Computed values

HSE03 gives Au1 O6 Sb1 Zr2 (P4/mmm) (remark: doubtful: the step to a band edge, which was taken from another method's bands, may not hold here) a theoretical lowest direct bandgap of 1.173 eV.

GW (G0W0 from PBE) predicts that thortveitite-type magnesium pyroarsenate has a theoretical lowest direct bandgap of 5.883 eV.

GLLB-SC predicts that Mg1 Pb1 S2 (P3m1) has a theoretical lowest direct bandgap of 2.980 eV.

PBE gives Mg3 S4 Se4 Zn5 (Pm) a theoretical lowest direct bandgap of 1.910 eV.

HSE06@PBE gives a sheet of Tl2ClI (+1.5% biaxial strain in its plane) a theoretical lowest direct bandgap of 2.954 eV.

HSE06@PBE gives magnesium germanium nitride (R-3m) (ε_biax = +2% in the (0001) plane) a theoretical lowest direct bandgap of 3.700 eV. As measured, MgGeN2 (Pna21) has a band gap of 4.28 eV (film, optical transmittance).

PBEsol0 predicts that zinc blende indium arsenide (F-43m) (ε_biax = -1% in the (001) plane) has a theoretical lowest direct bandgap of 0.345 eV. Experiment gives unstrained InAs (zinc blende, F-43m) a band gap of 0.42 eV.

PBE0 gives In1 Sc1 Te3 (P3m1) a theoretical lowest direct bandgap of 1.781 eV.